Simulation summary

[SevenNet-l3i5 (machine-learned potential)] Cr2C in P-3m1: volume per atom = 9.9 Å^3/atom
[PBE] Li2GeWO6 in R-3, rhombohedral: computed E_gap = 2.67 eV
[HSE06] ytterbium monoxide in Fm-3m, cubic (remark: 4f levels left out): computed E_gap = 5.04 eV; vs measured: YbO (Fm-3m): band gap = 0.25 eV (film, optical absorption)
[PBE] W3Te2Se4, nanosheet (remark: doubtful: the cell and its end members may not have kept one structure): enthalpy of mixing from the two-dimensional end members WTe2 and WSe2 of the same structure type = 7.945 meV atom⁻¹